Computed values

NaCuO (space group I4/mmm), +1.5% uniaxial strain along [100] / CHGNet 0.3.0+D3(BJ) (machine-learned potential) / energy relative to the unstrained cell: 0.509 meV/atom / uniaxial stress, positive in tension: 0.716 GPa
Ga3Al2As3Sb2 (space group R3m) / PET-OMat-S (machine-learned potential) / volume: 26.3 Å³ per atom
InScS3, sheet / HSEsol / calculated band gap: 2.93 eV
BiSc3N4 (space group C2/m), on the lattice of YSc3N4 / PBEsol / electron effective mass: 0.52 electron masses
SrMg3 (space group P6_3/mmc) / r²SCAN / lattice constant a: 7.250 Å / lattice constant c: 5.290 Å / density: 2.214 g/cm³ / mean distance to the nearest neighbour: 3.280 Å / shortest distance from Mg to its first shell of neighbours: 3.196 Å / longest distance from Mg to its first shell of neighbours: 4.054 Å
ordered In0.6Al0.4As (space group R3m), +2% biaxial strain in the (0001) plane / GFN1-xTB (tight binding) / volume: 25.4 Å³ per atom
C54 TiSi2 (space group Fddd), +3% uniaxial strain along [001] / PET-OMAD-S (machine-learned potential) / volume: 14.0 Å³ per atom; vs measured: unstrained TiSi2 (Fddd): volume = 14.14 Å³/atom (diffraction)
cubic AlP / r²SCAN (remark: without LO-TO splitting) / highest zone-center phonon: 440 cm⁻¹; vs measured: zone-centre TO phonon = 439 cm⁻¹ (sphalerite, 298 K)